First-principles data

TPSS predicts that Au substituting for Ru (site 5 of 11) in Ru11Rh3 (P3m1) (3.03% Au) has a density of states within about 0.4 eV of the Fermi energy of 0.967 states/eV per atom.
When undoped Mg3N2 (Ia-3) is measured, the band gap is 2.8 eV. DSH predicts that Pt substituting for Mg in Mg3N2 (Ia-3) (1 in 24) has a calculated maximum gap around the Fermi energy of 2.410 eV and a calculated highest occupied to lowest unoccupied eigenvalue gap of 2.410 eV.
r²SCAN predicts that Lu8O8H3F5 (R3m) has a volume of 12.2 Å³ per atom.
r²SCAN predicts that the point defect V_Sb× (next to 4 In) in GaIn5Sb6 (P2, No. 3) (24-atom cell, μ_i = μ_i(pure element)) has an E_form of 2.56 eV.
LDA predicts that WNiGe (Pnma) has a density of states within about 0.4 eV of the Fermi energy of 0.490 states/eV per atom.
r²SCAN predicts that the (110) surface of SrFe2ZrO6 (Pmn21) (8.8 Å film) (remark: not the ground state; doubtful: it includes the strain energy of another functional's geometry) has a specific surface energy of 1.42 J/m2.
BEEF-vdW predicts that Ti3CaBa2F18 (Immm, No. 71) (remark: doubtful: it includes the strain energy of another functional's geometry) has a formation energy referenced to the Fm-3m phases of BaTiF6 and CaTiF6 of 11.94 meV/atom.
HSE12s predicts that AgDySi (P-62m, No. 189) has a density of states within about 0.2 eV of the Fermi energy of 0.113 states/eV per atom, a spin polarization ratio near the Fermi energy of 3.09 % and a maximum local spin moment of 5.061 μ_B.
GGA-PBEsol predicts that the (110) surface of Ti5TaCo4 (P4/mmm) (8.3 Å film) has a density of states within about 0.2 eV of the Fermi energy of 0.943 states/eV per atom, a spin polarization ratio near the Fermi energy of 3.76 % and a maximum local spin moment of 0.185 μ_B.
EAM (force field) gives Mo5Ti2 (R-3m, No. 166) a single-crystal elastic constant C44 of 88.59 GPa, a ν (Hill average) of 0.291, a longitudinal wave speed c_L in a polycrystal of 6.191 km s⁻¹, a transverse sound velocity v_t of the polycrystalline aggregate of 3.360 km s⁻¹ and a Debye temperature derived from elastic moduli of 441.6 K.
r²SCAN predicts that Sb substituting for Si (next to 6 Ni, 1 Ru and 6 Si) in RuNi3Si4 (R3) (1 in 16) has a substitution energy of 2.36 eV.
r²SCAN gives the (10-10) NiPd2Sb6 surface (P-31m, No. 162) (5.7 Å thick) an average nearest-neighbor distance of 2.538 angstrom, a vertical distance between the film's topmost and bottommost nuclei of 3.370 angstrom and a shortest interatomic contact of 2.507 angstrom.
r²SCAN+SOC predicts that the (101) Zn3TiZr2 surface (P4/mmm, No. 123) (12.2 Å thick) has a specific surface energy of 2.07 J/m2.
r²SCAN+D3(BJ) predicts that MoV2Te6 (C2/m, No. 12) has an average interlayer spacing of 6.860 angstrom.
WC gives Co5RuMoW (Amm2, No. 38) a density of states within about 0.4 eV of the Fermi energy of 0.904 states/eV per atom.
mTASK gives RaS2 (C2/c) a calculated band gap of 2.80 eV.